NaSr3RuO6 (R-3c): theory against experiment

### Volume
| source | value | notes |
|---|---|---|
| r²SCAN | 14.01 Å³/atom | calculated |
| lab | 13.94 Å³/atom | diffraction |